DFT results

C49 hafnium disilicide [Cmcm, no. 63] | r2SCAN+rVV10 | volume 16 Å³/atom; vs lab value: volume 16.23 Å³/atom (diffraction)
PbPd<sub>5</sub>P [P4/mmm, no. 123] | r2SCAN | formation energy -0.4 eV/atom
Ag2SeO4 [Fddd], gap: HSE06, wavelength: 589, thickness: 500 | r2SCAN with independent particles and HSE06's gap, where absorption reaches 1 per μm (remark: by direct transitions alone, 0.59 eV above the indirect gap) | photon energy at which absorption reaches 1 per μm 2.78 eV
ZnBaOTe [Cmcm, no. 63] | r2SCAN | shear modulus 29 GPa | Young's modulus 72 GPa
C40 TaSi2 [P6422] | r2SCAN | energy of the cheapest swap of two unlike atoms 4.89 eV
Tb2PtZn [Fm-3m] | r2SCAN | bulk modulus 94 GPa
Zr8BN7 [Fm-3m], no spin | r2SCAN | volume 12 Å³/atom
NpLa<sub>2</sub>O<sub>6</sub> [C2/m, no. 12] | HSE06 (remark: the magnetic order is undecided) | largest atomic moment 0.92 μB | magnetisation 0.09 T | lead of parallel spins over the best other order 0.0 meV per magnetic atom
BiZn<sub>2</sub>Y<sub>5</sub> [I4/mcm, no. 140] | r2SCAN | volume 27 Å³/atom
Al2HfO5 [Cmcm] | r2SCAN | formation energy -3.4 eV/atom
NiSc<sub>2</sub>Si<sub>3</sub> (111) surface [Fmmm, no. 69] | r2SCAN (remark: on (111), C next to Sc, H to Ni and Sc) | barrier to splitting adsorbed CH4 in r2SCAN 1.22 eV | barrier to splitting gaseous CH4 in r2SCAN 1.058 eV | energy of CH4's fragments side by side in r2SCAN 0.62 eV | transition-state energy for splitting CH4 in r2SCAN 1.06 eV
Ca3Mn2O7 [Cmc21] | HSE06 | volume 11 Å³/atom; vs lab value: volume 11.10 Å³/atom (298 K, diffraction)
C54 TiSi2 [Fddd], dilute Sn solute | r2SCAN | heat of solution of Sn on Si's site 1.41 eV | heat of solution of Sn on Si's site at saturation 1.41 eV | change of volume by one atom of Sn on Si's site 10.4 Å³ | binding energy of Sn on Si's site with a vacancy 0.74 eV
Pd<sub>6</sub>NbCa [P4/mmm, no. 123], B at an interstitial site | r2SCAN | binding energy of one added B atom 1.04 eV | volume that one added B atom takes up 8.1 Å³ | change of the cell's net moment with one B atom added 0.00 μB
Mn<sub>3</sub>BaO<sub>6</sub> [Pnma, no. 62] | r2SCAN | density 5.17 g/cm³ | energy above competing phases 23 meV/atom | cohesive energy 5.21 eV/atom
FeReZr [Amm2, no. 38] | r2SCAN | mean energy of a set of vacancies 3.05 eV